Simulation summary

compound, symmetry, case, measured, functional, remark, result
CdHgZn4Se6, P3m1, -, -, Stillinger-Weber (force field), -, c44 21.68 GPa; ν (Hill average) 0.308; longitudinal wave velocity of the polycrystalline aggregate 4.051 km/s; transverse elastic wave velocity in the polycrystal 2.132 km/s; Debye temperature from elastic constants 244.8 K
VOBr, Pmmn, -, -, rVV10, -, calculated band-gap energy 0.00 eV
ordered ZnS0.25Se0.5Te0.25, "I-42m, tetragonal", -2% strain applied along the [001] axis, -, BEEF-vdW, -, mean atomic volume 24.4 Å³/atom
Sr3Se2Te, "P-3m1, trigonal", -, -, DFT-HSE06, -, calculated direct band gap 3.130 eV
Na2AuH5, I4mm, -, -, PET-OMat-S (machine-learned potential), -, mean atomic volume 12.7 Å³/atom
ZnTiB, "P-3m1, trigonal", -, -, DFT-HSE06, -, density of states within about 0.2 eV of the Fermi energy 0.249 states/eV per atom
ordered Zr0.5Ti0.5SiO4, "Immm, orthorhombic", -, -, LDA+U, -, calculated direct band gap 1.292 eV
PdKCsCl4, "Pmmm, orthorhombic", "(001) in-plane biaxial strain of +3%, no out-of-plane cell relaxation", -, B3PW91, -, calculated band-gap energy 3.58 eV
AlB4N5, R3m, -, -, PET-OMat-S+D3(BJ) (machine-learned potential), -, compression modulus 318 GPa
K2GaBiO4, P2/m, -, -, HSE06+BSE, -, EB of the lowest-lying direct exciton 0.602 eV; excitation energy of the lowest-lying bright excitonic state 2.643 eV; real part of the complex refractive index at 589 nm with excitonic effects 2.362
Sc3C2, P-3m1, at 10 GPa, -, DFT-PBEsol, -, lowest zone-center optical phonon frequency (negative if imaginary) 187.4 cm^-1
AlZnBSe4, "I-4, tetragonal", -, -, DFT-PBEsol, -, harmonic average of the effective mass of holes over crystal directions 0.891 m_e; VRH shear modulus G 27.90 GPa; Young's modulus E in the Hill approximation 71.39 GPa; c11 82.39 GPa; c12 27.38 GPa
TiAu2, I4/mmm, +1.2% biaxial strain in the (100) plane, -, DFT-HSE06, -, calculated band-gap energy 0.00 eV
ordered SrBr1.75Cl0.25, "Pm, monoclinic", -, -, DFT-PBEsol, -, mean atomic volume 33.4 Å³/atom
ordered MgS0.2Te0.8, "I-4, tetragonal", -, -, DFT-r2SCAN, -, static dielectric constant ε0 7.3
Mg3LiGe8, "R-3m, rhombohedral", -, -, vdW-DF2, -, density of states within about 0.4 eV of the Fermi energy 0.205 states/eV per atom
ScIn2N3, P3m1, -, -, PET-MAD-S 1.6 (machine-learned potential), without LO-TO splitting, maximum zone-center phonon frequency (no LO-TO splitting) 611 cm^-1
SrZrTeO6, P312, -, -, DFT-PBEsol, -, compression modulus 92 GPa
BeCdSi2As4, I-4, -, -, PET-MAD-S 1.6+D3(BJ) (machine-learned potential), -, "lowest zone-center optical phonon frequency (negative if imaginary) 78.39 cm^-1; lattice thermal conductivity at room temperature, averaged over x, y and z 18.80 W/m-K; κph(300 K) perpendicular to the c axis 20.42 W/m-K; c-axis component of the lattice thermal conductivity tensor at room temperature 15.56 W/m-K; lattice thermal conductivity (κxx + κyy + κzz)/3 at room temperature with one isotope per element 19.42 W/m-K"
Mg3K2SiP4, "C222, orthorhombic", -, -, DFT-r2SCAN, -, enthalpy of formation -0.69 eV/atom
Nb2SrBa3O9, "P-3m1, trigonal", "uniaxial strain ∥ [11-20]: +3%, transverse dimensions constant", -, MACE-MPA-0 (machine-learned potential), -, total energy per atom referenced to zero strain 7.318 meV/atom; σ_uniaxial (tensile > 0) 4.585 GPa
CrVO4-type AlPO4, -, -, bulk modulus = 118 GPa, PET-OMAD-S (machine-learned potential), -, compression modulus 120 GPa
Pb4Sn2SiO8, "I-4m2, tetragonal", -, -, DFT-r2SCAN, -, enthalpy of formation -1.64 eV/atom
CeNI, "P4/nmm, tetragonal", -, -, r2SCAN+rVV10, -, harmonic average of the effective mass of holes over crystal directions 0.635 m_e